Calculated properties

Formula & Symmetry & experimental value & Theory & Cell volume per atom [Å³ per atom] \\
\hline
tetragonal Nb$_{6}$WRh intermetallic & I4/mmm, No. 139 & - & PET-OMAD-S (machine-learned potential) & 16.8 \\
orthorhombic cobalt boride (CoB) & Cmcm, No. 63 & CoB (Pnma): volume 7.86 Å³/atom (diffraction) & HISS & 7.4 \\
monoclinic manganese copper iron germanide (MnCu$_{3}$Fe$_{2}$Ge$_{6}$) & C2/m, No. 12 & - & PET-OMat-S (machine-learned potential) & 15.1 \\
trigonal strontium magnesium platinum silicide (SrMgPt$_{2}$Si$_{2}$) & P$\bar{3}$m1, No. 164 & - & PET-OMAD-S (machine-learned potential) & 18.8 \\
CrSi2-type TaGe$_{2}$ & - & volume 15.79 Å³/atom (diffraction) & r2SCAN & 16.0 \\
tetragonal IrAu$_{8}$ intermetallic & I4/mmm, No. 139 & - & PBEsol & 16.6 \\
ScInTe2 & R3m & - & r2SCAN & 31.2 \\
Sr2SnSb2 & P4/mbm & - & r2SCAN & 32.8 \\
BaAu2SnSeS3 & P1 & - & PBEsol & 26.1 \\
tetragonal CdHg$_{4}$Se$_{2}$Te$_{3}$ & I$\bar{4}$m2, No. 119 & - & PBEsol & 32.1 \\
rhombohedral Ti$_{6}$Ni$_{7}$ intermetallic & R$\bar{3}$m, No. 166 & - & PBEsol & 12.7 \\
orthorhombic barium strontium chloride (Ba$_{2}$SrCl$_{6}$) & Immm, No. 71 & - & PET-OMat-S (machine-learned potential) & 32.3 \\
ZrSn2S2Se4 & Cm & - & rVV10 & 26.0 \\
orthorhombic TiMn$_{2}$Ga$_{3}$ intermetallic & Cmmm, No. 65 & - & MACE-MPA-0 (machine-learned potential) & 14.5 \\
monoclinic MgZnSi$_{2}$O$_{6}$ & C2/c, No. 15 & - & MACE-MPA-0 (machine-learned potential) & 11.5 \\
cubic magnesium copper oxide (Mg$_{3}$CuO$_{4}$) & Pm$\bar{3}$m, No. 221 & - & PBEsol & 9.3 \\
ZrTiI5Br & Cm & - & r2SCAN+D3(BJ) & 36.4 \\
monoclinic scandium nitride (Sc$_{6}$N$_{5}$) & C2/m, No. 12 & - & PBEsol & 12.3 \\
monoclinic SnPb$_{5}$S$_{3}$TeSe$_{2}$ & Cm, No. 8 & - & r2SCAN & 28.9 \\
VCu3O6 & Cmc21 & - & HSE06 & 13.0 \\
Ba2Mg6SiGe2 & Amm2 & - & r2SCAN & 26.1 \\
monoclinic BiSbSSeTe & C2/m, No. 12 & - & rev-vdW-DF2 & 29.0 \\
tetragonal RuIr$_{4}$ intermetallic & I4/m, No. 87 & - & PET-OMAD-S (machine-learned potential) & 13.9 \\
tetragonal rubidium strontium antimonide (RbSrSb) & P4/nmm, No. 129 & - & HSE06 & 46.2 \\
cubic palladium silver boride (Pd$_{6}$Ag$_{2}$B) & Fm$\bar{3}$m, No. 225 & - & r2SCAN & 14.7 \\
tetragonal SrAu$_{3}$Ga intermetallic & P4/nmm, No. 129 & - & r2SCAN & 22.3 \\
cubic MgRh$_{2}$In intermetallic & Fm$\bar{3}$m, No. 225 & - & r2SCAN & 15.6 \\
orthorhombic Y$_{4}$CN & Imma, No. 74 & - & MACE-MPA-0 (machine-learned potential) & 21.6 \\
orthorhombic CdHg$_{2}$SeTe$_{2}$ & Imm2, No. 44 & - & Stillinger-Weber (force field) & 31.7 \\
tetragonal Li$_{3}$PSe$_{4}$ & I$\bar{4}$2m, No. 121 & - & PET-OMAD-S (machine-learned potential) & 22.4 \\
orthorhombic Ti$_{6}$V$_{6}$Mn$_{2}$Cu intermetallic & Fmmm, No. 69 & - & PBEsol & 13.7 \\
Pd5SnAs2 & Immm & - & PET-MAD-S 1.6 (machine-learned potential) & 17.0 \\